Computed values

gold monosulfide in Fm3̄m was studied in GGA-PBE (remark: doubtful: it includes the strain energy of another functional's geometry), where its energy relative to wurtzite equals -9.99 meV per atom.
ZrSi₂C₂Sn in Imm2 was studied in GGA-PBEsol, where its D(E) averaged from about 0.2 eV below to about 0.2 eV above EF equals 0.462 states/eV per atom.
CdZnGeO₄ in Imma was studied in MACE-MPA-0 (machine-learned potential) (remark: without LO-TO splitting), where its highest-frequency Γ mode without LO–TO splitting equals 652 1/cm.
Within PET-MAD-S 1.6 (machine-learned potential), In₂WO₆ in P4₂/mnm (ε_biax = +2% in the (001) plane, all other strains zero) is found to have an E_strained − E_unstrained of 11.98 meV per atom and an average in-plane stress (tensile positive) of 7.425 GPa.
Within rev-vdW-DF2, SnGeSb₈S₁₄ in P2/m is found to have an E_form of -0.37 eV/atom.
open-framework silicon (Si24) in Cmcm (-3% biaxial strain parallel to (100)) was studied in SevenNet-0 (machine-learned potential), where its E_strained − E_unstrained equals 15.95 meV per atom and its average in-plane stress (tensile positive) equals -3.895 GPa.
Within PBE+D3(BJ), Sn₇ZnO₈ in Pmm2 (-1.5% biaxial strain parallel to (001)) is found to have a directional harmonic mean hole mass ⟨1/mh*⟩⁻¹ of 1.677 m₀, an E_strained − E_unstrained of 4.302 meV per atom and an average in-plane stress (tensile positive) of -2.497 GPa.
CaAgCoAs₂ in I4̄m2 (ε_biax = -1.5% in the (001) plane, all other strains zero) was studied in GGA-PBE, where its theoretical E_gap equals 0.00 eV.
B2 TiFe (+1.2% biaxial strain parallel to (001)) was studied in GGA-PBEsol, where its atomic volume equals 12.6 Å³ per atom. In the lab, unstrained TiFe (Pm-3m) shows a volume of 13.18 Å³/atom (diffraction).
Ga₄PAsSb₂ in P1 (+2.25% axial strain in the [100] direction) was studied in GGA-PBE, where its maximum first-shell Ga–neighbour separation r_max equals 2.727 Å and its average Poisson strain equals -0.477 %.
Within GGA-PBEsol, Na₂LiSbO₄ in P6̄m2 (-1% biaxial strain parallel to (0001)) is found to have a cell length a of 3.566 Å, a c of 9.312 Å, a theoretical density of 3.865 g/cc, an average nearest-neighbor distance of 2.057 Å, a d_min(Sb–first shell) of 1.870 Å and a maximum first-shell Sb–neighbour separation r_max of 2.059 Å.
TaNbO5 in Pm (-2% uniaxial strain along [001]) was studied in DFT-LDA, where its directional harmonic mean hole mass ⟨1/mh*⟩⁻¹ equals 1.855 m₀, its E_strained − E_unstrained equals 1.466 meV per atom and its uniaxial stress (+ tensile, − compressive) equals -1.739 GPa.
NaMg₁₄V in P6̄m2 was studied in LDA (VWN), where its D(E) averaged from about 0.4 eV below to about 0.4 eV above EF equals 0.545 states/eV per atom, its spin polarisation near the Fermi level equals 11.51 % and its maximum site-projected spin moment equals 2.533 μB.
Within GGA-PBE, Pt₃Al in Pm3̄m (+3% axial strain in the [110] direction) is found to have an atomic volume of 15.2 Å³ per atom.
Within rSCAN, ZnFeO₂ in Pmmm (remark: doubtful: the cells may be in different spin or electronic states, so their differences needn't come from the stated change) is found to have a D(E) averaged from about 0.4 eV below to about 0.4 eV above EF of 0.466 states/eV per atom and a maximum site-projected spin moment of 3.527 μB.
Within revPBE, YCo₃B₂ in P6/mmm (ε_biax = +3% in the (0001) plane, all other strains zero) is found to have a D(E) averaged from about 0.2 eV below to about 0.2 eV above EF of 0.590 states/eV per atom.